Calculated properties

Within DFT (PBEsol), Al6 Hf5 Nb1 Pd4 [#38] is found to have a theoretical electronic band gap of 0.00 eV.
Within HSE12s, Al1 La2 Mg1 [#225] is found to have a theoretical electronic band gap of 0.00 eV.
The (010) surface of YbPtGe [Pnma] (6.5 Å film) was studied in hybrid DFT (HSE06), where its theoretical electronic band gap equals 0.00 eV. As measured, bulk YbPtGe (Pnma) has a band gap of 0 eV (a metal, no gap).
Ga1 Gd3 O1 [#221] was studied in hybrid DFT (HSE06), where its theoretical electronic band gap equals 0.00 eV.
Within hybrid DFT (HSE06), the (100) facet of Co4 Ni5 [#139] (3.7 Å film) is found to have a theoretical electronic band gap of 0.00 eV.
Within optB86b-vdW, the (001) surface of PdCuSn [I4/mmm] (6.8 Å film) is found to have a theoretical electronic band gap of 0.00 eV.
The (100) surface of MgLaPt [P4/nmm] (8.4 Å film) was studied in DFT (PBEsol), where its theoretical electronic band gap equals 0.00 eV.
Within HISS, Bi1 In1 Se3 [#62] is found to have a theoretical electronic band gap of 2.13 eV. Experiment gives Bi1 In1 Se3 (alloy, R-3m) a band gap of 0.85 eV (film, optical).